Simulation summary

* YLaH6O6 [P-6], -2.4% (0001) biaxial strain: PET-OMat-S (machine-learned potential) cell volume per atom 9.4 A^3/atom
* diamond cubic Si [Fd-3m]: GGA-PBE cell volume per atom 20.4 A^3/atom [measured: volume 20.02 Å³/atom (diffraction)]
* Zn2SSe [Cm]: r2SCAN meta-GGA cell volume per atom 21.1 A^3/atom
* NbTaLi2O6 [R-3], +4.5% (0001) biaxial strain: SevenNet-l3i5 (machine-learned potential) cell volume per atom 11.7 A^3/atom